CsSb2F7 (C2/c): theory against experiment

Volume
- calculated, r²SCAN: 18.31 Å³/atom
- calculated, r²SCAN+rVV10: 17.35 Å³/atom
- calculated, GGA-PBE: 20.41 Å³/atom
- measured: 18.57 Å³/atom (diffraction)
- measured: 18.58 Å³/atom (diffraction)